First-principles data

## fcc platinum
TPSS results
single-crystal elastic constant C44: 76.74 GPa
Poisson's ratio from the Hill-averaged bulk and shear moduli: 0.393
isotropic aggregate VP: 4.114 km/s
transverse wave speed cT in a polycrystalline solid: 1.730 km/s
θD from the mean sound velocity: 234.4 K
measured: C44 77 GPa (extrapolated to 0 K), Poisson's ratio 0.39 (298 K, annealed), longitudinal speed of sound 3.96 km/s (298 K), transverse speed of sound 1700 m/s (298 K, approximate typical value), Debye temperature 240 K (compiled low-temperature limit)

## LiCaAgAl (F-43m)
PBEsol results
single-crystal elastic constant C44: 17.55 GPa
Poisson's ratio from the Hill-averaged bulk and shear moduli: 0.368
isotropic aggregate VP: 4.100 km/s
transverse wave speed cT in a polycrystalline solid: 1.873 km/s
θD from the mean sound velocity: 234.2 K

## ZnMgGe2O6 (R3, #146), at the lattice parameters of MgZnSn2O6
SevenNet-0 (machine-learned potential) results
single-crystal elastic constant C44: 24.77 GPa
Poisson's ratio from the Hill-averaged bulk and shear moduli: 0.246
isotropic aggregate VP: 4.932 km/s
transverse wave speed cT in a polycrystalline solid: 2.864 km/s
θD from the mean sound velocity: 415.3 K

## TiMg (Pm-3m)
r2SCAN results
single-crystal elastic constant C44: 81.59 GPa
Poisson's ratio from the Hill-averaged bulk and shear moduli: 0.280

## ordered W0.5Mo0.5Al5 (P312, #149)
PET-OMAD-S (machine-learned potential) results
single-crystal elastic constant C44: 103.4 GPa

## CuGaAl (F-43m)
PBEsol results
single-crystal elastic constant C44: 57.63 GPa
Poisson's ratio from the Hill-averaged bulk and shear moduli: 0.297
isotropic aggregate VP: 5.385 km/s
transverse wave speed cT in a polycrystalline solid: 2.893 km/s
θD from the mean sound velocity: 384.3 K

## Zn3Cd3TeS2Se3 (P31m, #157)
PET-OMat-S (machine-learned potential) results
single-crystal elastic constant C44: 17.13 GPa
Poisson's ratio from the Hill-averaged bulk and shear moduli: 0.324
isotropic aggregate VP: 3.876 km/s
transverse wave speed cT in a polycrystalline solid: 1.977 km/s
θD from the mean sound velocity: 221.6 K

## ordered Hg0.5Zn0.5Se (P3m1, #156)
Stillinger-Weber (force field) results
single-crystal elastic constant C44: 17.40 GPa
Poisson's ratio from the Hill-averaged bulk and shear moduli: 0.331
isotropic aggregate VP: 3.573 km/s
transverse wave speed cT in a polycrystalline solid: 1.797 km/s
θD from the mean sound velocity: 204.4 K

## MoVN2 (R-3m, #166)
PET-OMat-S (machine-learned potential) results
single-crystal elastic constant C44: 142.4 GPa
Poisson's ratio from the Hill-averaged bulk and shear moduli: 0.363
isotropic aggregate VP: 7.344 km/s
transverse wave speed cT in a polycrystalline solid: 3.404 km/s
θD from the mean sound velocity: 539.3 K

## ordered Ta0.4Nb0.6C (R-3m, #166)
PET-OMAD-S (machine-learned potential) results
single-crystal elastic constant C44: 182.5 GPa
Poisson's ratio from the Hill-averaged bulk and shear moduli: 0.286
isotropic aggregate VP: 6.695 km/s
transverse wave speed cT in a polycrystalline solid: 3.664 km/s
θD from the mean sound velocity: 546.9 K

## Zn2Mg2S3Se (P3m1, #156)
PET-OMat-S (machine-learned potential) results
single-crystal elastic constant C44: 18.02 GPa
Poisson's ratio from the Hill-averaged bulk and shear moduli: 0.328
isotropic aggregate VP: 5.178 km/s
transverse wave speed cT in a polycrystalline solid: 2.619 km/s
θD from the mean sound velocity: 309.6 K

## V3Na2S6Te (P-62m, #189)
PET-MAD-S 1.6 (machine-learned potential) results
single-crystal elastic constant C44: 10.10 GPa
Poisson's ratio from the Hill-averaged bulk and shear moduli: 0.296

## Ga2InScO6 (P-3m1, #164)
MACE-MPA-0 (machine-learned potential) results
single-crystal elastic constant C44: 96.16 GPa
Poisson's ratio from the Hill-averaged bulk and shear moduli: 0.305
isotropic aggregate VP: 6.875 km/s
transverse wave speed cT in a polycrystalline solid: 3.642 km/s
θD from the mean sound velocity: 534.0 K

## WHfCs2Cl6 (P-3m1, #164)
PET-MAD-S 1.6 (machine-learned potential) results
single-crystal elastic constant C44: 19.49 GPa
Poisson's ratio from the Hill-averaged bulk and shear moduli: 0.255
isotropic aggregate VP: 2.912 km/s
transverse wave speed cT in a polycrystalline solid: 1.670 km/s
θD from the mean sound velocity: 183.4 K

## SnZn2SiO6 (R3, #146)
MACE-MPA-0 (machine-learned potential) results
single-crystal elastic constant C44: 91.25 GPa
Poisson's ratio from the Hill-averaged bulk and shear moduli: 0.293
isotropic aggregate VP: 7.390 km/s
transverse wave speed cT in a polycrystalline solid: 3.995 km/s
θD from the mean sound velocity: 612.2 K

## WTiLi2O6 (R3, #146)
PET-OMat-S+D3(BJ) (machine-learned potential) results
single-crystal elastic constant C44: 76.22 GPa
Poisson's ratio from the Hill-averaged bulk and shear moduli: 0.242
isotropic aggregate VP: 6.449 km/s
transverse wave speed cT in a polycrystalline solid: 3.761 km/s
θD from the mean sound velocity: 575.3 K